Simulation summary

Q: What does PET-MAD-S 1.6 (machine-learned potential) give for AlB2-type TaB2 (P6/mmm) (-3% uniaxial strain along [11-20])?
A: The average volume per atom is 9 Å^3/atom.
In experiments on unstrained TaB2 (P6/mmm), the volume is 8.81 Å³/atom (diffraction).

Q: What does HISS+SOC give for Nb<sub>2</sub>ZnGa<sub>5</sub> (Cmmm)?
A: The D(E) averaged from about 0.2 eV below to about 0.2 eV above E<sub>F</sub> is 0.218 states/eV per atom.

Task: estimate the r²SCAN+rVV10 result for ZrSn<sub>2</sub>S<sub>3</sub>Se<sub>3</sub> (P3m1).
Answer: hole eff. mass (directional harmonic avg.) 0.355 m0

Task: estimate the HSE06 hybrid DFT result for MgHgSn<sub>2</sub>As<sub>3</sub>P (P1).
Answer: average volume per atom 27 Å^3/atom

Q: What does r2SCAN meta-GGA give for stannite-type copper cadmium tin sulphide?
A: The average volume per atom is 21 Å^3/atom.

Task: estimate the GAM result for In<sub>5</sub>N<sub>4</sub>Sb (R3m).
Answer: D(E) averaged from about 0.2 eV below to about 0.2 eV above E<sub>F</sub> 0.159 states/eV per atom

Q: What does BEEF-vdW give for magnesium silicon nitride (Cm)?
A: The average volume per atom is 11 Å^3/atom.

Q: What does DFT (PBEsol) give for Al<sub>3</sub>As<sub>2</sub>P (Imm2) (remark: without LO-TO splitting)?
A: The highest optical phonon frequency at Γ is 419 cm⁻¹.